Computed values

* cubic TaScSrBaO6 (space group F-43m): PBE calculated band-gap energy 3.2 eV
* hexagonal Ti6SeS5 (space group P-6m2), (0001) biaxial strain, ε = +0.75%: PW91 calculated band-gap energy 0.0 eV
* trigonal Sn3ZrSe5Te3 (space group P3m1), constrained to the ZrPt3Se5Te3 lattice: rev-vdW-DF2 calculated band-gap energy 0.0 eV
* rhombohedral Bi2TeI (space group R-3m), (0001) biaxial strain, ε = -1.2%: HSE06+D3(BJ) (remark: doubtful: the step to a band edge, which was taken from another method's bands, may not hold here) calculated band-gap energy 0.3 eV
* MgZn5S6 (space group Cm): PBE0@PBE calculated band-gap energy 4.1 eV
* tetragonal TaLaO4 (space group P-4m2): HSEsol calculated band-gap energy 3.4 eV
* PbSiGe2 (space group P3m1), on the lattice of SnSiGe2: PBEsol calculated band-gap energy 0.0 eV
* AuF2, sheet: HSE06 calculated band-gap energy 0.0 eV
* CdZn3O4 (space group Cm): HSE06@PBE calculated band-gap energy 1.9 eV; vs expt.: CdZn3O4 (alloy, P63mc): band gap = 2.46 eV (film, near-band-edge luminescence)
* trigonal HfSiC2 (space group P3m1): HSE06@PBE calculated band-gap energy 1.4 eV
* orthorhombic Nb2CSi (space group Pmmn), at a pressure of 4 GPa: r²SCAN calculated band-gap energy 0.0 eV
* orthorhombic HfSi2O6 (space group C222), +3% shear, axes [001] and [100]: HSE06@PBE calculated band-gap energy 6.6 eV
* KTiPCl (space group R3m): TPSS calculated band-gap energy 0.0 eV
* tetragonal PF4I (space group P4/nmm): PBE calculated band-gap energy 1.8 eV
* orthorhombic Sn3SSe2 (space group Cmmm), +2.4% shear, axes [100] and [001]: PBEsol calculated band-gap energy 0.0 eV
* cubic K2SbNbO6 (space group Fm-3m): HSE06@PBE calculated band-gap energy 4.3 eV
* KMnP (space group P4/nmm): LDA (remark: not the ground state) calculated band-gap energy 0.0 eV
* trigonal W4S3Se5 (space group P3m1), +2% biaxial strain parallel to (0001), zero out-of-plane strain: HSE06@PBE calculated band-gap energy 0.8 eV
* hexagonal Pb2Ag2ZrCa (space group P-62m), at a pressure of 6 GPa: PBE0 calculated band-gap energy 0.0 eV
* Mo3InTe3 (space group P63/m), +1.5% biaxial strain in the (0001) plane: r²SCAN calculated band-gap energy 0.0 eV; vs expt.: unstrained Mo3InTe3 (P63/m): band gap = 0 eV (a metal, no gap)
* trigonal Sn6Cu2Ag3Co (space group P-3m1), +1% axial strain in the [11-20] direction: r²SCAN+rVV10 calculated band-gap energy 0.0 eV
* LaBiAl2O6 (space group I-42m): PBEsol calculated band-gap energy 2.5 eV
* Na9Ga4 (space group Cmcm), -4.5% biaxial strain in the (001) plane: LDA calculated band-gap energy 0.0 eV
* rhombohedral NbTaLiNaO6 (space group R3): PBEsol calculated band-gap energy 4.2 eV